Calculated properties

| compound | symmetry | case | observed | functional | calculated band gap [eV] |
|---|---|---|---|---|---|
| BiMgRb | P4/nmm, No. 129 | - | - | revTPSS | 0.5 |
| CsRbH2Br4 | I422 | - | - | vdW-DF-cx | 4.9 |
| NaAg2Cl3 | I4/mmm | (100) surface, 5.8 Å film | - | r2SCAN+D4 | 2.1 |
| SnPd2Y | - | (110)-oriented slab, about 7 Å thick, with Ni for the outermost Pd | - | DFT-HSE06 | 0.0 |
| HgNaSe | C2/m, No. 12 | (010) facet, 8.0 Å film | - | GW (G0W0 from r2SCAN) | 3.7 |
| YAu3Ga2 | C2/m | (100) surface, 22.9 Å film | - | DFT-HSE06 | 0.0 |
| Sn4Cd3ZnAs6Sb2 | P1, No. 1 | - | - | DFT-HSE06 | 0.2 |
| PbSr2Ba2Te5 | Amm2, No. 38 | - | - | DFT-HSE06 | 1.9 |
| ordered PbSe0.5Te0.5 | P4/nmm, No. 129 | (100) facet, 8.9 Å film | bulk PbSe0.5Te0.5 (alloy, Fm-3m): band gap 0.3 eV (300 K, optical gap) | DFT-PBEsol | 0.8 |
| wolframite-type NbGaO4 | - | (001) facet, 9.9 Å film | - | DFT-HSE06 | 4.2 |
| Lu4Y4C3N | C2/m, No. 12 | - | - | HSE12s | 0.0 |
| Pt2Ag5 | - | (100) film, about 9 Å thick ({310} on the underlying cubic axes), with Hg for the outermost Ag | - | DFT-PBEsol | 0.0 |
| GaRhLa | - | (10-10)-oriented slab, about 12 Å thick (on the ordered crystal's own axes), with Zr for the outermost La | - | DFT-PBEsol | 0.0 |
| ScBiO3 | Pnma | - | - | N12-SX | 4.3 |
| TiCs2ClBr5 | I4mm, No. 107 | (100) facet, 7.5 Å film | - | HISS+SOC | 3.4 |
| GaIn5P6 | C2, No. 5 | - | - | HISS | 1.9 |
| Hf3NbAl2C2 | P3m1 | (11-20) surface, 4.8 Å film | - | DFT-HSE06 | 0.0 |
| Ga2CuLaMg | I-4m2, No. 119 | (100) facet, 8.5 Å film | - | DFT-HSE06 | 0.0 |
| HfZrTiTe6 | Cm | sheet, 2 layers | - | r2SCAN+rVV10 | 0.0 |
| AlAgLa4 | P4/mmm, No. 123 | (101) facet, 10.9 Å film | - | DFT-r2SCAN | 0.0 |
| Sn3O4 | Pbam | - | Sn3O4 (phase not stated): optical gap 2.73 eV (microwave-hydrothermal flower-like microspheres) | DFT-PBEsol | 0.8 |
| Ta14SiGe | Cmmm | - | - | DFT-PBEsol | 0.0 |
| InPd | - | (001)-oriented slab, about 10 Å thick, with Sn for the outermost In | - | GAM | 0.0 |
| NiIr2 | I4/mmm, No. 139 | - | - | vdW-DF-cx | 0.0 |